Calculated properties

At the r²SCAN+D3(BJ) level, 1T-zirconium ditelluride shows a lattice parameter a of 3.985 Å and a c-axis length of 6.716 Å. In experiments on it, a = 3.945, c = 6.624 Å.